Simulation summary

## rock-salt indium(II) telluride
DFT-PBEsol results
density of states within about 0.2 eV of the Fermi level: 0.452 states/eV per atom
mean Fermi velocity: 10.27 10⁵ m/s

## LuTaO4 in P-4m2
DFT-PBE results
volume: 11.3 Å³ per atom
experiment: LuTaO4 (P2/c): volume = 11.92 Å³/atom (diffraction)

## InAgOS in R3m, #160
DFT-PBEsol results
remark: without LO-TO splitting
highest zone-center phonon: 327 cm⁻¹

## SnO2 in P42/nmc
GW (G0W0@PBE) results
computed smallest direct gap: 1.489 eV
experiment: SnO2 (P42/mnm): band gap = 3.6 eV (n-type)

## AgSc2GeN4 in P-6m2, #187
PET-MAD-S 1.6 (machine-learned potential) results
bulk modulus: 151 GPa

## ZrPtS4, sheet
DFT-HSE06 results
ionization energy: 6.64 eV

## NiPt4Mo2Si5 in Pm, #6, uniaxial [001] strain of -1%
DFT (LDA) results
computed band gap: 0.00 eV

## AlScCu2O4 in C2/m, #12, uniaxial [010] strain of -1%
DFT-r2SCAN results
energy relative to the unstrained cell: 0.870 meV/atom
uniaxial stress, positive in tension: -2.200 GPa